{"compound": "IrCuO4", "space_group": "Cmmm", "method": "HSE12s", "magnetic moment per atom [μB per atom]": 0.33}
{"compound": "TiNb3CN3", "space_group": "P3m1", "method": "rSCAN", "density of electronic states g(E) within roughly 0.2 eV on either side of the Fermi level [states/eV per atom]": 0.427}
{"compound": "stannite Cu2ZnGeSe4", "space_group": "I-42m", "system": "+3% uniaxial strain along [110]", "measured": "unstrained Cu2ZnGeSe4 (I-42m): volume 21.73 Å³/atom (diffraction)", "method": "r²SCAN+rVV10", "volume [Å³ per atom]": 21.7}
{"compound": "GeSb4Se7", "space_group": "P-3m1", "method": "vdW-DF2", "volume [Å³ per atom]": 30.8}